[DFT-PBEsol] wurtzite Al0.67Sc0.33N doped with 12.5% B on the cation sites, unstressed, one Al26Sc16B6N48 SQS, uniform polarity inversion across the flat-layer hexagonal state (remark: not checked against measurements): activation barrier for ferroelectric switching = 159.1 meV per formula unit, end-point energy difference of the switching path (final minus initial) at fixed dopant arrangement = 39.0 meV per formula unit
[transition-state theory on optB88-vdW//r²SCAN+rVV10] amorphous SiO2 film surface with an areal OH density of 4.1/nm², tetrakis(tert-butoxo)hafnium adsorbed on a full inhibitor layer of butylphosphonic acid (bound by BuPO3H2 + OH* → PC4H10O3* + H2O; 3.4 per nm²), 1.45 nm² of surface per supercell (remark: not checked against measurements; crowded by its periodic images; one patch of a glass that a learned potential made; the slab has a lower form; with estimated vibrations): Arrhenius E_a for molecular desorption at 250 °C = 1.33 eV, lg(k_des/s⁻¹), molecular desorption, T = 150 °C = 5.0, lg(k_des/s⁻¹), molecular desorption, T = 250 °C = 8.0, lg(k_des/s⁻¹), molecular desorption, T = 350 °C = 10.1
[HSE06 on r²SCAN+rVV10 geometries] Pca2₁ ZrO2 with 3.12% Ca on cation sites, compensated by vacancies on 1.56% of O sites, film orientation (111), biaxial strain -3%, one Zr31CaO63 SQS, switching path: uniform, via Pbcm, oxygen through the cation planes: calculated energy gap (at the transition state) = 4.79 eV
[rev-vdW-DF2 + harmonic transition-state theory] inward O diffusion at Al-terminated θ-CuAl2(001), 5.5 O/nm² (4/cell), weakest-bound adatom, surface → subsurface (≤ 2.15 Å deep), most stable site of each, rest on the surface (remark: not checked against measurements): common logarithm of the first-order rate constant (s⁻¹) at 200 °C = -5.5, common logarithm of the first-order rate constant (s⁻¹) at 300 °C = -2.3, common logarithm of the first-order rate constant (s⁻¹) at 400 °C = 0.0
[rev-vdW-DF2] SiCl4 adsorbate on Si-terminated RhSi(011) with the MnP structure (lattice axes b < a < c): d(Cl–Si) in the adsorbate = 2.04 Å
[r²SCAN on HSE06 geometries] diamond cubic Si (Fd-3m), Zn on Si's site next to interstitial O, charge -1, spin 1/2, about Cs symmetry, nucleus: Zn with 4 Si at 2.34 to 2.48 Å, part of the defect, 2.48 Å from the atom with the most spin (remark: the isotropic part lacks core polarization): isotropic part of the zinc-67 hyperfine coupling = -10.2 MHz, ⁶⁷Zn anisotropic hyperfine constant b (A∥ = a + 2b) = 11.2 MHz
[r²SCAN-D4//ωB97X-D3(BJ)] the gas-phase dissociative ionization e⁻ + AlMe2Ph → AlMePh + CH3⁺ + 2 e⁻ (remark: not checked against measurements): thermodynamic energy threshold E_thr at 0 K = 13.45 eV
[ωB97M-V//ωB97X-D3(BJ)] dipolar dissociation (DD) channel e⁻ + IrI(CO)2 → I⁻ + [Ir(CO)2]⁺ + e⁻ (gas phase) (remark: not checked against measurements; a ground state's spin is unsure): thermodynamic energy threshold E_thr at 0 K = 8.11 eV
[RPBE//PBE0-D3(BJ)] gas-phase reaction Al(CH3CH(CH2)CH3)I2 → AlI2 + CH3CH(CH2)CH3 (remark: not checked against measurements): molar reaction enthalpy at 298 K = 258.9 kJ mol⁻¹
[ωB97M-V//ωB97X-D3(BJ)] electron-induced loss of a singly charged fluorine cation from gas-phase PtF4 leaving neutral PtF3 and 2 free electrons (remark: not checked against measurements): thermodynamic energy threshold E_thr at 0 K = 20.30 eV
[BEEF-vdW on rescaled rev-vdW-DF2 geometries] Mn in place of one Ru atom 4.2 Å below the Ru(0001) surface (remark: the same calculation in rev-vdW-DF2 missed its lab check on pure metals): substitutional incorporation energy of an isolated Mn atom, with the displaced Ru placed in solid Ru = -3.28 eV
[r²SCAN+rVV10] Pca2₁ ZrO2 with 18.8% Dy on cation sites, compensated by vacancies on 4.69% of O sites, zero external stress, random alloy modelled by one Zr26Dy6O61 SQS (remark: the polar phase is strongly distorted; a more distorted form of the stress-free polar phase is lower): mean net Bader charge of Dy = 2.19 e, mean net Bader charge of Zr = 2.68 e, mean net Bader charge of O = -1.36 e
[HSE06 ΔSCF on r²SCAN+rVV10 geometries] amorphous Si3N4 surface with 4.3 NH2 and 4.3 NH groups per nm², surface Si atom (bonded to 5 N; 3.0 Å below the adsorbate-free surface's top heavy atom) beside reacted benzaldehyde (inserted into a surface Si-N bond), adsorbate coverage of 0.86 per nm² (remark: its lab check passed, but had no case like this; one small patch, and a learned potential made the glass; the surface is metastable, as it has a lower form; other products may be lower): Si 2p3/2 XPS peak position on a binding-energy scale zeroed at the adsorbate-free surface's vacuum level and calibrated with one measured line = 105.69 eV, ΔBE(Si 2p3/2) vs. the substrate peak = 0.42 eV
[optB88-vdW//rev-vdW-DF2] AlClI2 adsorbed on Al3Sc(111) exposing both Al and Sc atoms (remark: the same calculation in rev-vdW-DF2 missed its lab check on binding energies): Gibbs adsorption energy within the harmonic approximation at 200 °C and 10 Pa = -1.02 eV, Gibbs adsorption energy within the harmonic approximation at 300 °C and 10 Pa = -0.76 eV, Gibbs adsorption energy within the harmonic approximation at 400 °C and 10 Pa = -0.50 eV
[DFT (LDA)] wurtzite Al0.75Sc0.25N co-doped with Zn (8.33% of cation sites) and Si (8.33% of cation sites), zero external stress, random alloy modelled by one Al28Sc12Si4Zn4N48 SQS: ε_11^S (static, ⊥ c) = 9.88, ε_∥(0) for E ∥ c at fixed strain = 13.31
[r²SCAN+rVV10] a free-standing (100) film of 12 cation layers cut from tetragonal (P42/nmc) HfO2, indexed on a 3.6 × 3.6 × 5.2 Å cell, bare (remark: not checked against measurements; it may have no barrier to the lower form; only metastable): surface stress f along the 5.16 Å cell axis (f > 0 for tension) = -2.70 N/m, tension-positive surface stress at right angles to the cell's 5.16 Å side = 10.12 N/m, absolute value of the shear surface stress τ_xy with x parallel to the 5.16 Å lattice vector = 0.04 N/m
[r²SCAN+rVV10] Pca2₁ HfO2 with 18.8% In on cation sites, compensated by vacancies on 4.69% of O sites, zero external stress, random alloy modelled by one Hf26In6O61 SQS: mean net Bader charge of In = 2.00 e, mean net Bader charge of Hf = 2.73 e, mean net Bader charge of O = -1.36 e
[ωB97M-V//ωB97X-D3(BJ)] GeH(CO) + H⁺ dissociation channel of isolated GeH2(CO)⁺ (remark: not checked against measurements): fragmentation energy at 0 K = 7.68 eV
[DFT-PBEsol] Mo (Im-3m), 1/2⟨111⟩ edge dislocation, Burgers vector 1/2⟨111⟩, line along ⟨112⟩, glide plane (110), dipole array with cores 24 Å apart (remark: not checked against measurements): dislocation core energy per unit length (core radius r_c = b) = 0.587 eV/Å, dislocation line energy (core + elastic) = 1.648 eV/Å, prelogarithmic factor Kb²/4π = 0.646 eV/Å, ΔV/L of the dislocation = 2.7 Å³/Å
[harmonic transition-state theory on r²SCAN+rVV10//rev-vdW-DF2] CH2CHCH(a) → CHCHCH(a) + H(a) on NiAl(110)-Al/Ni (remark: the same calculation in rev-vdW-DF2 missed its lab check on barriers): log10 k_f(200 °C) in s⁻¹ = 7.2, log10 k_f(300 °C) in s⁻¹ = 8.3, log10 k_f(400 °C) in s⁻¹ = 9.1, log10 of the reverse rate constant in s⁻¹ at 300 °C, per site at unit coverages = 6.5
[rev-vdW-DF2] (CH3)3CNH2(ads) → CH3C(CH2)(CH3)NH2(ads) + H(ads) on the Ni(111) surface (remark: not checked against measurements): energy of reaction with all species adsorbed separately = 0.15 eV
[r²SCAN+rVV10] isolated slab with 4 metal-atom layers built from bulk ferroelectric Pca21 Hf0.5Zr0.5O2 in the (101) orientation, polar axis: c, ordering: alternate Hf and Zr planes, adsorbates per 37 Å²: 1 OH⁻ on positive face, 1 H⁺ on negative face (remark: not checked against measurements; sensitive to the arrangement of H; the k-mesh can miss a band edge): electron affinity χ of the positively poled surface, referenced to the bulk conduction band minimum = 1.69 eV, electron affinity E_vac − E_C (bulk E_C, surface with negative bound polarization charge) = 1.90 eV
[DFT-PBEsol] Si-doped t-ZrO2 (P42/nmc, 3.12% Si on cation sites), zero external stress, random alloy modelled by one Zr31SiO64 SQS (remark: the same calculation in r2SCAN+rVV10 missed its lab check): energy above the polar orthorhombic phase (Pca2_1) = -13.6 meV per formula unit
[harmonic transition-state theory on rev-vdW-DF2] *Al(N(CH3)2)3Cl → *Al(N(CH3)2)2Cl + *N(CH3)2 on IrAl(110) (Al/Ir termination) (remark: this method missed its lab check on barriers; DFT didn't follow the whole path): log10 k_f(200 °C) in s⁻¹ = 6.8, log10 k_f(300 °C) in s⁻¹ = 7.8, log10 k_f(400 °C) in s⁻¹ = 8.5, log10 of the reverse rate constant in s⁻¹ at 300 °C, per site at unit coverages = 2.3
[LAK on r²SCAN geometries] InGaZnO4 in the amorphous state, Ga atom (bonded to 4 O at 1.81 to 1.86 Å), quenched, defect-free, sample ID 8 (remark: such values missed their lab check; a learned potential made the glass; the sign means little, as η is near 1): ⁷¹Ga quadrupole coupling C_Q (eQV_zz/h) = -14.3 MHz
[r²SCAN+rVV10] GaN(10-10), with one F on each top Ga and one H on each top N, etch step *NH + HBr(g) → Br (on 1 Ga) + *NH-H (HBr splitting its H-Br bond), 0.99 nm² cell (remark: charges from the smooth valence density): partial charge (Bader) on the reacting gallium at the transition state = 1.75 e, partial charge (Bader) on the reacting nitrogen at the transition state = -1.56 e, partial charge (Bader) on the reacting bromine at the transition state = -0.48 e, partial charge (Bader) on the reacting hydrogen at the transition state = 0.40 e
[PBE0-D3(BJ)/SMD//B3LYP-D4] aqueous-phase hydrolysis of the Ge-O linkage by water in the Ge(OH)3-OGe(OH)3 cluster representing GeO2, model with 3 extra explicit waters, reacting associatively in pure water (remark: this method missed its lab check; the change with temperature is unreliable): log10 of the Eyring rate constant per bond (s⁻¹) in pure water at 80 °C = 4.5, log10 of the Eyring rate constant per bond (s⁻¹) in pure water at 160 °C = 4.0
[RPBE on rescaled r²SCAN geometries] Mo3Al intermetallic (Pm-3n, no. 223), interstitial H (H(i)) diffusion (remark: not checked against measurements): classical energy barrier to three-dimensional migration (no ZPE) = 0.32 eV, E_m for 3D diffusion (incl. r2SCAN ZPE) = 0.31 eV
[RPBE on rescaled rev-vdW-DF2 geometries] single Cu_Si defect 5.6 Å beneath the Si-terminated ZrSi2(021) surface, axes c < a < b (remark: the same calculation in rev-vdW-DF2 missed its lab check on pure metals; run without spin, though it may be magnetic): energy to replace one silicon atom with copper using the elemental solids as reservoirs = 0.87 eV
[r²SCAN-D4/SMD//B3LYP-D4] aqueous PO(OH)2-OSi(OH)3 + H3O⁺ reaction (acid hydrolysis of the P–O bond, cluster model of phosphosilicate glass), 3 added explicit waters, c(etchant) = 1 mol/L, along the associative path (remark: this method missed its lab check; probably too high, as the hydronium must stay beside the bond): reactant-complex free energy at 25 °C, referenced to the free reactants = 3.8 kJ mol⁻¹, free energy ΔG of the reaction intermediate referenced to infinitely separated reactants (adduct, 25 °C) = 104.1 kJ mol⁻¹, relative Gibbs energy of TS2 at 25 °C (P-O cleavage and 2 H transfers, separated reactants set to zero) = 111.5 kJ mol⁻¹, Gibbs energy ΔG of the post-reactive complex relative to the reactants at infinite separation (25 °C) = 8.0 kJ mol⁻¹
[DFT-r2SCAN] MoCo2B4 (Immm), axes a < b < c: lattice parameter along the a axis = 3.012 Å, lattice parameter b = 3.045 Å, c lattice constant = 12.366 Å; vs lab value: a = 3.013, b = 3.072, c = 12.524 Å (single crystal, 293 K, single-crystal X-ray diffraction, on the paper's own axes)
[HSE06 on r²SCAN+rVV10 geometries] 180° domain wall on the (21-30) plane in wurtzite AlN, IDB* model, kink interval 2½ cells, step mechanism: kink motion, biaxial strain (in the plane perpendicular to the polarization axis): -2% (remark: not checked against measurements): wall energy = 310.7 mJ/m², Peierls barrier of the domain wall per unit area = 244.0 mJ/m²